TiTaSiGe (Pmmm, No. 47), uniaxial strain ∥ [100]: +2% by DFT (LDA) -> computed energy gap 0.0 eV
lead titanium tin oxide (Pb3Ti2SnO9) (Pm, No. 6), uniaxial strain ∥ [010]: -1.6% by DFT-PBE -> E_strain 1.286 meV per atom, longitudinal stress in uniaxial tension (+) or compression (−) -1.736 GPa
strontium manganese oxide (SrMnO3) (P63/mmc, No. 194), lattice parameters set to BaMnO3 values by DFT-r2SCAN -> largest single-site spin moment (m_max) 2.834 μ_B [observed: unstrained SrMnO3 (Pm-3m): ordered moment = 2.6 μB (for Mn, 77 K, neutron diffraction)]
ScInO3 (R3c), +1% biaxial strain in the (10-10) plane by DFT-r2SCAN -> volume 12 Å^3/atom